Computed values

We ran r²SCAN+D4 on gamma'-molybdenum monocarbide and found that its aggregate shear modulus is 142 GPa, its E (polycrystalline average) is 376 GPa, its isotropic Poisson's ratio is 0.323, its C11 is 546 GPa, its C12 is 164 GPa and its C13 is 324 GPa. In the lab, MoC (hexagonal) shows a Poisson's ratio of 0.204. When Cd12Ge17B8O58 (P-4) is calculated with r2SCAN, the cell parameter a is 14.982 Å and the length of lattice vector c is 4.715 Å. As measured, it has a = 14.928, c = 4.697 Å (293 K, diffraction). We ran PBE+U on chromium arsenide (Pnma) and found that its site-resolved spin magnetic moment of Cr is 3.32 Bohr magnetons and its site-resolved spin magnetic moment of As is 0.35 Bohr magnetons. As measured, CrAs (Pnma) has an ordered moment of 1.7 μB (orthorhombic MnP-type, powder, for Cr, neutron diffraction). When type-I clathrate Ba4Cu3Ge20 is calculated with HSE06, the mean atomic volume is 22.8 Å³ per atom. When it is measured, the volume is 22.53 Å³/atom (diffraction). When monoclinic tungsten(VI) oxide (P2_1/c) is calculated with r²SCAN, corrected for spin-orbit coupling, the computed VBM–CBM gap is 1.97 eV. When it is measured, the band gap is 2.8 eV (approximate). We ran HSE06+D3 on calcite (calcium carbonate) and found that its compression modulus is 85 GPa. In the lab, it shows a bulk modulus of 70 GPa (calcite, from single-crystal elastic constants). We ran PBE0 on CsCl-type HfRh and found that its mean atomic volume is 17.3 Å³ per atom. As measured, it has a volume of 16.80 Å³/atom (diffraction). When rock-salt EuS (Fm-3m) is calculated with BLYP, the aggregate shear modulus is 35.3 GPa, the E (polycrystalline average) is 84.0 GPa, the isotropic Poisson's ratio is 0.191, the C11 is 110 GPa, the C12 is 12.8 GPa and the C13 is 12.8 GPa. In the lab, EuS (Fm-3m) shows a C11 of 131 GPa (cubic, 77 K) and a C12 of 11 GPa (cubic, 77 K). When RbTbSe2 (R-3m) is calculated with vdW-DF2, the mean atomic volume is 33.1 Å³ per atom. Experiment gives RbTbSe2 (R-3m) a volume of 30.37 Å³/atom (153 K, diffraction). We ran HSE06+D3 on SbO2 (Pna21) and found that its formation enthalpy is -1.41 eV atom⁻¹. Experiment gives it a formation enthalpy of -908 kJ/mol for Sb2O4, or -1.57 eV/atom (orthorhombic). When rocksalt rubidium chloride is calculated with LDA, the C33 is 53.6 GPa, the C44 is 4.8 GPa and the C66 is 4.8 GPa. In the lab, it shows a C44 of 4.7 GPa (295 K). When niobium pentaiodide (P-1) is calculated with vdW-DF-cx, the formation enthalpy is -0.42 eV atom⁻¹. In the lab, NbI5 (phase not stated) shows a formation enthalpy of -268.6 kJ/mol (298 K). We ran rev-vdW-DF2 on bixbyite indium(III) oxide and found that its aggregate shear modulus is 57.9 GPa, its E (polycrystalline average) is 154 GPa, its isotropic Poisson's ratio is 0.330, its C11 is 228 GPa, its C12 is 113 GPa and its C13 is 113 GPa. In experiments on In2O3 (phase not stated), the Young's modulus is 160.03 GPa (film, 298 K, crystallised by plasma bombardment at -800 V bias, on glass, 30 nm indentation depth, nanoindentation). When alpha-aluminium oxyhydroxide is calculated with B3LYP, the compression modulus is 144 GPa. When AlO(OH) (Pnma) is measured, the bulk modulus is 145.3 GPa (ultrasonics by Haussühl). When Tm2CdS4 (Fd-3m) is calculated with PBE0 (remark: 4f levels left out), the computed VBM–CBM gap is 2.82 eV. In the lab, it shows an optical gap of 2.4 eV (spinel, approximate, optical absorption). We ran vdW-DF3-opt2 on gallium(III) bromide (P2_1/c) and found that its mean atomic volume is 31.3 Å³ per atom. Experimentally, it has a volume of 32.76 Å³/atom (diffraction). When lithium metagermanate (Cmc2_1) is calculated with HSE06+D3 (remark: the highest polar mode's), the long-wavelength transverse optical (TO) phonon frequency is 836 cm^-1. When α-arsenic is calculated with PBE+D3, Reuss's bound, as under hydrostatic pressure, the compression modulus is 50 GPa. Experiment gives it a bulk modulus of 59 GPa. We ran LAK on Co3Sn2S2 (R-3m) and found that its formation enthalpy is -0.12 eV atom⁻¹. When α-indium(I) chloride (P2_13) is calculated with BEEF-vdW, the formation enthalpy is -1.02 eV atom⁻¹. Experiment gives it a formation enthalpy of -186.2 kJ/mol (cubic, 298 K). We ran HSE06 on molybdenum (Im-3m) and found that its net spin moment is 0.00 μ_B/atom. When C15 HfMo2 is calculated with PBE, the cell parameter a is 7.569 Å. In the lab, it shows a = 7.555 Å (η, MgCu2 type). We ran LC-ωPBE on tetraindium tritelluride (Pnnm) (on the r2SCAN+rVV10 structure) and found that its computed VBM–CBM gap is 4.09 eV. In the lab, it shows a band gap of 0.48 eV. When thallium lead iodide (Cmcm) (on the r2SCAN+rVV10 structure) is calculated with G0W0 and the Wannier-Mott model, for the lowest exciton, which may be dark or indirect (remark: with the binding by the Wannier–Mott model), the computed optical gap E_opt is 3.27 eV. Experiment gives it a band gap of 2.3 eV (indirect). When CeRu2Si2 (I4/mmm) is calculated with PBE0 (remark: in its own antiferromagnetic order), the net spin moment is 0.00 μ_B/atom. We ran r²SCAN0 on La5Ge3 (P6_3/mcm) and found that its cell parameter a is 9.037 Å and its length of lattice vector c is 6.960 Å. In the lab, it shows a = 8.941, c = 6.878 Å. When β-lithium gallium oxide (on the r2SCAN structure) is calculated with r²SCAN with independent particles and G0W0's gap, where absorption reaches 1 per μm, the computed optical gap E_opt is 6.22 eV. In the lab, it shows a band gap of 5.6 eV (powder, optical band gap). We ran MACE-MPA-0 (a learned potential that was trained on PBE), at its own relaxed structure and not DFT's on ScNi (Pm-3m) and found that its formation enthalpy is -0.50 eV atom⁻¹. In experiments on it, the formation enthalpy is -89.3 kJ/mol (give or take 0.024, by direct synthesis calorimetry). We ran LDA on uranium trisilicide (Pm-3m) and found that its formation enthalpy is -0.40 eV atom⁻¹. In the lab, it shows a formation enthalpy of -130.5 kJ/mol (cubic, 298 K). When tetragonal barium acetylide (I4/mmm) is calculated with MS2, the mean atomic volume is 22.9 Å³ per atom. We ran HSE06+D3 on γ-indium monoselenide and found that its mean atomic volume is 28.1 Å³ per atom. When CsCl-type thallium(I) iodide (Pm-3m) is calculated with r²SCAN, corrected for spin-orbit coupling, the computed VBM–CBM gap is 1.19 eV. In the lab, TlI (Cmcm) shows a band gap of 2.8 eV.